First-principles data

At the a search for surface states (r2SCAN+rVV10) level, CuPt-ordered In0.5Ga0.5P (remark: may differ on a face or cut of like energy) shows a calculated extension of empty surface states into the gap from the conduction band edge of 0.00 eV, a calculated energy by which filled surface states extend into the bandgap of 0.00 eV and a calculated total in-gap energy width of surface states of 0.00 eV.
At the r2SCAN level, L12 MnPd3(110) surface in Pm-3m, #221 shows a surface energy of 1.76 J/m².
At the r2SCAN+rVV10 level, HfVGe in P4/nmm, #129 shows a degree of elongation of the equilibrium particle shape of 1.07, a Wulff shape flatness of 1, a weighted surface energy of the Wulff shape of 2.48 J/m², a formation energy at a particle size of 5 nm of -0.399 eV/atom and an ECS sphericity of 0.95.
At the PBEsol level, Cd2Ir2O7 pyrochlore shows a V/N of 11.7 Å^3/atom.
According to r2SCAN, Fe3Ni6Zn(101) surface in P21/m, #11 has an electron work function of 4.30 eV.
At the HSE06, as a correction to r2SCAN+rVV10 level, AuSiP(11-20) surface in R3m, #160 shows an ionization energy of the lowest-energy surface (HSE06) of 6.13 eV and an electron affinity χ calculated with HSE06 of 4.76 eV.
According to r2SCAN+rVV10, Li2HfSe3 in C2/m, #12 has a V/N of 20.2 Å^3/atom.
At the PBEsol level, ordered Ba0.25Sr0.75 in Pm-3m, #221 shows a density ρ of 3.07 g/cm^3, a formation energy with respect to competing phases of 7 meV/atom and a density of states at the Fermi level of 1.06 per eV per atom.
At the r2SCANh level, KCuSe in P63/mmc, #194 shows a calculated E_g^dir of 1.26 eV, a calculated band gap with SOC of 1.24 eV, a density ρ of 4.18 g/cm^3 and a formation energy with respect to competing phases of -12 meV/atom.
At the r2SCAN level, NaNbO2 in P63/mmc, #194 shows a V/N of 10.9 Å^3/atom. Experimentally, NaNbO2 (P63/mmc) has a volume of 11.01 Å³/atom (diffraction).
According to r2SCAN, ordered SrSe0.5S0.5 in R-3m, #166 has a bulk modulus of 48 GPa.
At the r2SCAN+rVV10 level, rock salt EuO shows a formation energy of -3.12 eV/atom. Experiment gives it a formation enthalpy of -592 kJ/mol (298 K).
According to r2SCAN, La3Ge2Si2 in C2/m, #12 has a shear modulus μ of 44 GPa and a Young's modulus E of 109 GPa.
According to Boltzmann equation in PET-MAD, on a structure that the potential relaxed and DFT didn't, V5GaC2 in Immm, #71 (temperature: 300) (remark: without scattering by electrons; metallic, and in good metals electrons carry most of the heat; the lattice part leaves out scattering by electrons, so may be too high) has a direction-averaged lattice thermal conductivity at 300 K from the phonon BTE with a machine-learning interatomic potential of 26.20 W m-1 K-1, a largest principal value of the lattice thermal conductivity tensor at 300 K (machine learning interatomic potential, phonon BTE) of 38.73 W m-1 K-1, a lattice thermal conductivity along the least conductive direction at 300 K (BTE, machine-learned potential) of 17.23 W m-1 K-1, a max-to-min anisotropy ratio of the phonon thermal conductivity at 300 K from BTE calculations with a machine-learned force field of 2.25, a directionally averaged lattice thermal conductivity κ_L of the isotopically pure crystal at 300 K from the phonon BTE with an ML potential of 26.71 W m-1 K-1 and a MLIP lattice thermal conductivity in the a direction at 300 K from the phonon BTE of 38.73 W m-1 K-1.
At the r2SCAN level, NaCl-type RhH shows a bulk modulus of 242 GPa.
At the r2SCAN level, Sr2Sc2(B2O5)(BO3)2 in P-1, #2 shows a degree of elongation of the equilibrium particle shape of 1.22, a Wulff shape flatness of 1.57, an area fraction of the dominant facet family in the Wulff shape of 29 %, a weighted surface energy of the Wulff shape of 0.84 J/m², a formation energy at a particle size of 5 nm of -3.084 eV/atom and an ECS sphericity of 0.861.